Calculated properties

In the lab, unstrained Cu2O (Pn-3m) shows a band gap of 2.1 eV (direct). According to HSE06, cuprite Cu₂O (+1.5% [111] uniaxial strain) has a computed smallest direct gap of 2.042 eV. According to r2SCAN, a 2D sheet of ZrSnSe₄ (zirconium tin selenide) has a lattice constant a of 3.815 Å, a lattice constant b of 6.704 Å, a mean distance to the nearest neighbour of 2.695 Å, a height between the outermost atoms of 3.147 Å, a shortest distance from Zr to its first shell of neighbours of 2.693 Å and a longest distance from Zr to its first shell of neighbours of 2.752 Å. According to SevenNet-l3i5 (machine-learned potential), Hg₆SSe₅ (R3) has a bulk modulus of 43 GPa. According to MACE-MPA-0 (machine-learned potential), La₂PtGeO₆ (R3̄) (remark: without LO-TO splitting) has a top optical phonon of 539 cm-1. As measured, ScNbO4 (monoclinic wolframite-type, P2/c) at ambient pressure has a band gap of 4.8 eV (powder, UV-vis diffuse reflectance). According to rSCAN, ScNbO4 (P-4m2) (at 3 GPa) has a computed smallest direct gap of 2.594 eV. At the r2SCAN level, Sr2RuTaO6 (P4/mmm) (-0.8% biaxial strain in the (001) plane) shows a computed band gap of 0.00 eV. According to MACE-MPA-0 (machine-learned potential), Ge7Si3 (R3m) (at 0.5 GPa) has a volume of 22.2 Å³/atom. At the PET-OMat-S (machine-learned potential) level, Sn₂C₃Si₃ (Pm) shows a volume of 17.4 Å³/atom.